Calculated properties

With GGA-PBEsol, we obtain for Co1 Fe1 Ni2 [I4/mmm] (under biaxial strain of +1.2% in the (001) plane) a density of states within about 0.2 eV of the Fermi level of 0.716 states/eV per atom, a mean Fermi velocity of 3.234 10⁵ m/s, a spin polarisation near the Fermi level of -58.15 %, a largest spin moment on one atom of 2.724 μB, an energy relative to the unstrained cell of 2.890 meV/atom and a mean in-plane stress, positive in tension of 3.841 GPa.
With DFT-LDA, we obtain for C1 O2 [Pa-3] (P = 1.5 GPa) an electron effective mass of 0.75 m_e.
Calculations on Al3 Ga3 Sb7 Sc1 [R3m] with GGA-PBEsol yield a hole mass (harmonic mean over directions) of 0.160 m_e.
With PBEsol+D3(BJ), we obtain for C26H12Cl4GaS14 [P21/m] (remark: doubtful: the average over energy may be far from the value at the Fermi level itself, and can even change the other way) a density of states within about 0.4 eV of the Fermi level of 0.057 states/eV per atom.
With HSE, we obtain for Pt1 S7 Sn3 Te1 [R3m] (+1% axial strain in the [0001] direction) a calculated smallest direct gap of 1.144 eV, an energy relative to the unstrained cell of 0.706 meV/atom and a uniaxial stress, positive in tension of 0.975 GPa.
With PET-OMat-S (machine-learned potential), we obtain for MoPt2S4Te2 [C2/m] a volume of 23.9 Å³/atom.
With GGA-PBEsol, we obtain for NaLi5Se6 [R32] a volume of 19.9 Å³/atom.
With GGA-PBEsol, we obtain for Cd1 Pb1 Se1 Te1 [P4/nmm] (P = 4 GPa) a refractive index at 193 nm of 1.223 and an extinction coefficient at 193 nm of 1.808.
With GGA-PBEsol, we obtain for Nb5 Pd2 [I4/mmm] a bulk modulus of 195 GPa.
With HSE, we obtain for Mg2GeTe4 [I-42m] (on the lattice of Mg2SiTe4) a bulk modulus of 24 GPa.
Calculations on NiPdZn10 [Imm2] (+1.5% uniaxial strain along [010]) with GGA-PBEsol yield a volume of 13.4 Å³/atom.
Calculations on C8H6N2S6 [P21/c] (P = 1.5 GPa) with r2SCAN+D3(BJ) yield an electron effective mass of 0.51 m_e.
With r²SCAN, we obtain for Mg2 S1 Se3 Zn2 [R3m] a calculated smallest direct gap of 2.181 eV.
Calculations on C6H12Se2 [P-1] (P = 2 GPa) with HSE06+D3 yield an electron effective mass of 2.17 m_e.
Calculations on Ca3 O8 V2 [C2/m] with Hartree-Fock yield a calculated band gap of 14.13 eV. In the lab, Ca3 O8 V2 (R3c) shows an optical gap of 3.55 eV (powder, UV-vis diffuse reflectance onset).
Calculations on F5 Ga1 Zn1 [Immm] with HSE yield a calculated smallest direct gap of 6.786 eV.
Calculations on H1 O2 Sm1 [P21/m] with r²SCAN yield a largest spin moment on one atom of 4.845 μB.
With ωB97X, we obtain for O11 Sr1 Ta4 [P6322] a calculated band gap of 10.21 eV.
With DFT-LDA, we obtain for Ba2 La2 O5 [P21/c] (remark: doubtful) a hole mass (harmonic mean over directions) of 2.586 m_e.
Calculations on Co1 Ru5 Sn6 [C2/m] (under biaxial strain of -2.4% in the (001) plane) with r²SCAN (remark: doubtful) yield a volume of 19.0 Å³/atom.
With r²SCAN, we obtain for C2 Ca1 O6 Zn1 [R-3] an electron effective mass of 1.01 m_e.
Calculations on At2 Ca1 [P-3m1] (under biaxial strain of +1% in the (0001) plane) with HSE06+D3 yield a lattice constant a of 4.635 Å, a lattice constant c of 7.318 Å, a density of 5.611 g/cm³, a mean distance to the nearest neighbour of 3.244 Å, a shortest distance from At to its first shell of neighbours of 3.244 Å and a longest distance from At to its first shell of neighbours of 3.244 Å.
Calculations on Al4SnGeTe2 [I-4] (-1.2% uniaxial strain along [110]) with HSE yield a calculated band gap of 1.47 eV.
With SevenNet-0 (machine-learned potential), we obtain for Cu2 Ga1 Y2 [Cmmm] a formation energy of -0.42 eV/atom.
With GW (G₀W₀@r2SCAN), we obtain for Ba1 Li2 Nb2 O7 [I4/mmm] (in the unit cell of Li2SrNb2O7) a calculated smallest direct gap of 3.370 eV.
Calculations on O12 Sb6 Te1 [R-3] with r²SCAN yield a bulk modulus of 22 GPa.
With PET-OMat-S (machine-learned potential), we obtain for Au1 Ca2 Zn2 [Immm] a shear modulus (Hill average) of 17.78 GPa, a Young's modulus (Hill average) of 47.19 GPa, a Poisson's ratio (Hill average) of 0.327, a longitudinal speed of sound in a polycrystal of 3.431 km/s, a transverse speed of sound in a polycrystal of 1.740 km/s and an elastic Debye temperature of 204.0 K.
With rVV10, we obtain for Mo5 Pd1 [Cmmm] a calculated band gap of 0.00 eV.
Calculations on Co1 Ge1 Ni2 [F-43m] with WC yield a density of states within about 0.2 eV of the Fermi level of 1.127 states/eV per atom and a mean Fermi velocity of 1.978 10⁵ m/s.
Calculations on Pb4CdSe2Te3 [I4mm] with r2SCAN+rVV10 (remark: doubtful) yield a hole mass (harmonic mean over directions) of 0.271 m_e.
With HISS, we obtain for Cu1 In1 Ni8 Sn2 [P3m1] a density of states within about 0.4 eV of the Fermi level of 0.385 states/eV per atom.
With DFT-LDA, we obtain for Cr4 Mg1 [I4/m] a density of states within about 0.2 eV of the Fermi level of 0.876 states/eV per atom.